NaSH in Pbcm, no. 57 by PBE0@PBE → calculated electronic band gap 4.95 eV
orthorhombic MgGeN2, (001) in-plane biaxial strain of -2.25% by PBE → calculated min. direct gap 2.821 eV [experimental value: MgGeN2 (Pna21): band gap = 4.28 eV (film, optical transmittance)]
TiSiTe, two-dimensional (2D) nanosheet by WC → D(E) averaged from about 0.2 eV below to about 0.2 eV above E_F 0.405 states/eV per atom
GaScLa2O6 in P2_1/c, no. 14 by PBEsol → V/N 12.4 Å³ per atom
EuFe2As2 in I4/mmm by PBE → enthalpy of formation -0.60 eV per atom
Zr2HfO6 in C2, no. 5 by r2SCAN (remark: doubtful: it includes the strain energy of another functional's geometry) → enthalpy of formation -3.44 eV per atom
CoO2, two-dimensional (2D) nanosheet, uniaxial strain ε_yy = +1.6%, y in-plane and ⊥ shortest lattice vector by PBEsol → D(E) averaged from about 0.2 eV below to about 0.2 eV above E_F 0.716 states/eV per atom, electron spin polarization in an energy window around E_F -77.27 %, largest local spin magnetic moment μ_spin 0.762 μB, energy relative to the unstrained structure 2.034 meV atom⁻¹, uniaxial membrane stress (negative in compression) 1.950 N/m
WTi2Si2Ge4 in C2, no. 5, uniaxial strain ε = +1.6% along [010] by r2SCAN → length of lattice vector a 4.812 Å, b-axis lattice constant 8.508 Å, cell parameter along the c axis 6.611 Å, volumetric mass density 7.684 g/cm³, mean nearest-neighbour (NN) spacing 2.595 Å, shortest W–neighbor distance in the first coordination shell 2.600 Å
Ti7ZrN4 in Cm, no. 8, (001) in-plane biaxial strain of +1% by LDA → D(E) averaged from about 0.4 eV below to about 0.4 eV above E_F 0.538 states/eV per atom
Nb5P6 in P6_3/mcm, no. 193 by PET-MAD-S 1.6 (machine-learned potential) → V/N 16.7 Å³ per atom
α-TiNBr in Pmmn, +1.5% biaxial strain in the (001) plane by PBE+D3(BJ) → V/N 18.4 Å³ per atom [experimental value: unstrained TiNBr (Pmmn): volume = 18.26 Å³/atom (diffraction)]
KFe2BiAs in I4mm, +0.75% biaxial strain in the (100) plane by MACE-MPA-0 (machine-learned potential) → energy relative to the unstrained structure 0.041 meV atom⁻¹, avg. in-plane stress (+ = tension) 0.056 GPa